CsBrF2 (Pnnm) by GW (G0W0@HSE06) => calculated band gap 8.09 eV
Sr2ScAuO6 (Fm-3m), on the lattice of Ba2ScAuO6 by PBEsol (remark: without LO-TO splitting) => top optical phonon 726 cm⁻¹
Hf3InTi2 (Cmmm), at a pressure of 6 GPa by r2SCAN+D3(BJ) => calculated band gap 0.00 eV
BeHgS2 (P-4m2), -0.75% [001] uniaxial strain by PET-MAD-S 1.6 (machine-learned potential) => volume 19.5 Å³ per atom
C6PbSi5 (P31m) by G0W0+BSE => refractive index at 589 nm with excitons 2.939
Pt3S2Se6 (P1) by MACE-MPA-0 (machine-learned potential) => elastic Debye temperature 246.8 K
HfMoN6Ti4 (P4/mmm) by PBEsol => energy of formation -1.62 eV per atom
vanadium monoxide (VO) (P-62m) by PBEsol => net moment 0.31 μB per atom
phosphorus (P) (R-3m), at a pressure of 6 GPa by LDA => volume 16.6 Å³ per atom [experiment: P (Cmce) at ambient pressure: volume = 19.03 Å³/atom (293 K, diffraction)]
K3Rh3Se5Te (Cm) by rev-vdW-DF2 (remark: doubtful: it includes the strain energy of another functional's geometry) => energy of mixing from KRhSe2 and KRhTe2 in the R-3m structure 9.448 meV/atom
Au3Ga2 (P-3m1) by r2SCAN => lowest optical phonon at the zone centre (negative if imaginary) 44.50 cm⁻¹
CaGe4Ir4Sr (Cmmm), +1.5% (001) biaxial strain by HSE06 (remark: without LO-TO splitting) => top optical phonon 254 cm⁻¹
PRh4Si (R-3m) by TM => density of states within about 0.2 eV of the Fermi level 0.477 states/eV per atom
Ba3In2O6 (I4/mmm), -1% biaxial strain in the (110) plane by r2SCAN => strain normal to the (110) plane 0.621 %
Al6As2PSb3 (P3m1), +1.5% (0001) biaxial strain by r2SCAN => strain normal to the (0001) plane -0.627 %
AlCuRu2 (P4/mmm) by r2SCAN => energy of formation -0.16 eV per atom